Simulation summary

PET-OMat-S (machine-learned potential) gives Ag2Au2Sn3 in Amm2, orthorhombic (remark: without LO-TO splitting) a highest phonon wavenumber at q = 0 (without LO–TO splitting) of 164 1/cm.

B1WC predicts that ClI3Mo in P6_3mc, hexagonal has a maximum local spin moment of 1.563 Bohr magnetons.

GFN1-xTB (tight binding) gives O2Ti in P6_222, hexagonal (started as P3221) a volume of 17.0 Å^3/atom. In the lab, O2Ti (P42/mnm) shows a volume of 10.39 Å³/atom (300 K, diffraction).

EAM (force field) predicts that Cu5NiPt4 in P4/mmm, tetragonal (+2% biaxial strain in the (001) plane) (remark: doubtful: it relaxed to a cell whose proportions differ from the given one's by over 8%) has an energy difference ΔE with respect to the unstrained lattice of 3.541 meV atom⁻¹ and an average in-plane normal stress (+ tensile, − compressive) of 2.128 GPa.

HSE06+D3 gives Hf2S4Se2Ti in Cm, monoclinic (-0.5% biaxial strain in the (001) plane) a first-shell Ti bond distance (max.) of 2.528 Å and an out-of-plane strain ε_⊥ for the (001) orientation of 0.169 %.

DFT-r2SCAN gives Ac2Cl2SeTe in P-3m1, trigonal a heat of formation of -2.30 eV/atom.

DFT-HSE06 predicts that Mn4NbW in P-3m1, trigonal has an electronic DOS in a window of about ±0.4 eV centered on the Fermi energy of 0.813 states/eV per atom.

DFT-r2SCAN gives PdAu4Ag3 in I4/mmm (-1.2% biaxial strain in the (001) plane) an out-of-plane strain ε_⊥ for the (001) orientation of 1.984 %.

HSEsol predicts that FeN2Zr4 in Cmcm, orthorhombic (spins ferromagnetic) has a calculated band gap of 0.00 eV.

PET-OMAD-S (machine-learned potential) gives V2InN in R3m a G_VRH of 74.64 GPa, a Young's modulus (Voigt–Reuss–Hill average) of 190.2 GPa, a C11 of 229.5 GPa, a C12 of 60.04 GPa, a C13 of 110.4 GPa and a C33 of 259.6 GPa.

DFT-PBEsol gives ScTaCoSi2 in C2/m (at 8 GPa) an electronic DOS in a window of about ±0.2 eV centered on the Fermi energy of 0.664 states/eV per atom.

revTPSS gives CuNi2 in P-3m1, trigonal an electronic DOS in a window of about ±0.2 eV centered on the Fermi energy of 1.221 states/eV per atom, an average Fermi velocity of 2.725 10⁵ m/s, a spin polarization ratio near the Fermi energy of -68.48 % and a maximum local spin moment of 0.487 Bohr magnetons.

DFT-HSE06 gives AlB2N2Sb in P3m1, trigonal (on the lattice of AlB2N2As) a calculated band gap of 0.00 eV.

r2SCAN+D3(BJ) predicts that C6H6N2OSe2 in P21 has a volume of 11.5 Å^3/atom.

r2SCAN-L predicts that Ti4W5 in I4/mmm, tetragonal has a calculated band gap of 0.00 eV.

DFT-HSE06 gives tetragonal zircon BiO4V a CBM effective mass of 1.27 mₑ.

DFT-r2SCAN predicts that Co4FePd in Cm, monoclinic (remark: doubtful: it includes the strain energy of another functional's geometry) has a heat of formation of 0.05 eV/atom.

rev-vdW-DF2 gives 1T-Se2Ta a volume of 21.8 Å^3/atom. In the lab, Se2Ta (P63/mmc) shows a volume of 21.67 Å³/atom (diffraction).

MACE-MPA-0 (machine-learned potential) gives GePbSi3 in C2/m, monoclinic a softest optical mode frequency at q = 0 (negative if unstable) of 42.19 1/cm.

MACE-MPA-0 (machine-learned potential) gives IrNi6Pd5 in Pmm2, orthorhombic a heat of formation of 0.06 eV/atom.

DFT-HSE06 gives NbMoAuAl5 in Pmm2 a calculated band gap of 0.00 eV.

SevenNet-0 (machine-learned potential) gives Ac2H4Se in R-3m, rhombohedral (remark: without LO-TO splitting) a highest phonon wavenumber at q = 0 (without LO–TO splitting) of 1049 1/cm.

PBEsol+DMFT gives Al8CoGa4La2Pt in I4/mmm, tetragonal a max. long-lived d moment (PM state) of 0.060 Bohr magnetons, a highest instantaneous on-site magnetic moment of the d electrons of 1.288 Bohr magnetons and a quasiparticle mass enhancement 1/Z of 1.037.

DFT-PBEsol predicts that S6SeSn7 in R-3, rhombohedral has an a-axis lattice constant of 10.79 Å, a c of 10.01 Å, a volumetric mass density of 5.440 g/cm^3, an average nearest-neighbor distance of 2.852 Å, a shortest bond length from S to its first coordination sphere of 2.842 Å and a first-shell S bond distance (max.) of 2.909 Å.

DFT-PBEsol predicts that AsLaSeSr in C2, monoclinic has a heat of formation of -1.73 eV/atom.

DFT-PBEsol predicts that Al2As2GaP in Imm2, orthorhombic (-1% biaxial strain in the (100) plane) has a first-shell As bond distance (max.) of 2.442 Å and an out-of-plane strain ε_⊥ for the (100) orientation of 0.643 %.

DFT-PBEsol gives NiSi2Zr in Pmn2_1, orthorhombic an electronic DOS in a window of about ±0.2 eV centered on the Fermi energy of 0.297 states/eV per atom.

DFT-PBEsol predicts that BiCl4Cu2S2Sb in Amm2, orthorhombic (remark: doubtful) has a direction-averaged hole mass m_h (harmonic mean) of 1.023 mₑ.

HSE06+D3 predicts that C8H4N2 in P21/c (at 1.5 GPa) has a volume of 10.3 Å^3/atom. Experiment gives C8H4N2 (P21/c) at ambient pressure a volume of 11.77 Å³/atom (293 K, diffraction).

PBEsol+DMFT predicts that Mo2CrTaN4 in P-3m1 has a max. long-lived d moment (PM state) of 1.308 Bohr magnetons, a highest instantaneous on-site magnetic moment of the d electrons of 2.241 Bohr magnetons and a quasiparticle mass enhancement 1/Z of 1.986.

DFT-PBEsol predicts that Zr3Au2In in P4/mmm (-1% uniaxial strain along [001]) has a volume of 19.7 Å^3/atom.

DFT-r2SCAN gives AuCs5O2Te in P4/mmm, tetragonal (+1.5% uniaxial strain along [001], other dimensions held) a median energy of optical transitions of 6.029 eV, an energy difference ΔE with respect to the unstrained lattice of 0.967 meV atom⁻¹ and a uniaxial stress (+ tensile, − compressive) of 0.579 GPa.